Simulation summary

formula; symmetry; functional; remark; formation energy per atom [eV atom⁻¹]; experiment
BaNbPO2; P4/mmm; r2SCAN; -; -2.09; -
PdNi3Si4; Pm; PET-OMat-S (machine-learned potential); -; -0.47; -
SnSi2Ge3; I-4m2; PBE; -; 0.08; -
NaAg4Sb2; R-3m; r2SCAN; -; -0.12; -
calcium zirconate; I4/mcm; MACE-MPA-0+D3(BJ) (machine-learned potential); -; -3.43; CaZrO3 (Pnma): formation enthalpy -1776 kJ/mol (powder, 298.15 K, hydrofluoric acid solution calorimetry)
KYSi2O6; I-42m; PBEsol; -; -2.69; -
Cd2ZnS2Se; P3m1; PBE; -; -0.64; -
Ta2ZrC3; Immm; r2SCAN; -; -0.87; -
Al2Co; P4/mmm; SCAN; doubtful: it includes the strain energy of another functional's geometry; -0.42; -
ZrReSi; P-62m; r2SCAN; -; -0.84; -
zinc tungstate; F-43m; PBE; -; -2.01; ZnWO4 (monoclinic, P2/c): formation enthalpy -1230.9 kJ/mol (298 K)
IrCo2Ni; R-3m; r2SCAN+rVV10; "not the ground state; doubtful: it includes the strain energy of another functional's geometry"; 0.09; -